Computed values

[hybrid DFT (HSE06)] rhombohedral barium bismuthate: lattice constant a = 6.176 Å, lattice constant c = 14.93 Å, density = 7.965 g/cm³, mean distance to the nearest neighbour = 2.250 Å; vs experimental value: a = 6.179, c = 15.039 Å (diffraction); BaBiO3 (orthorhombic): density 7.88 g/cm³
[PET-MAD-S 1.6 (machine-learned potential)] ZrRh4Ga3 [R-3m]: energy of formation = -0.82 eV/atom